{"compound": "iron metagermanate", "space_group": "#10", "expt.": "FeGeO3 (C2/c): volume = 11.40 Å³/atom (diffraction)", "method": "r²SCAN+U", "volume [Å³/atom]": 14.1}
{"compound": "Bi7Pt10O24", "space_group": "P1", "method": "PBEsol", "volume [Å³/atom]": 13.0}
{"compound": "As2Te2Se", "space_group": "P21/c", "method": "r²SCAN+D4", "volume [Å³/atom]": 29.5}
{"compound": "Si1 Te4 Tl2 Zn1", "space_group": "#121", "method": "r2SCAN", "volume [Å³/atom]": 31.4}
{"compound": "Fe1 O6 Pd1 Pt1 Sc1", "space_group": "#66", "method": "r²SCAN+U", "volume [Å³/atom]": 11.2}
{"compound": "Ge3 Nd1 Rh1", "space_group": "#107", "method": "r2SCAN", "volume [Å³/atom]": 19.4}
{"compound": "Ba1 Cu2 K1 Sb2", "space_group": "#58", "method": "r²SCAN+rVV10", "volume [Å³/atom]": 28.6}
{"compound": "Y2S3", "space_group": "Pbcn", "expt.": "Y2S3 (P21/m): volume = 23.57 Å³/atom (293 K, diffraction)", "method": "r²SCAN+rVV10", "volume [Å³/atom]": 24.2}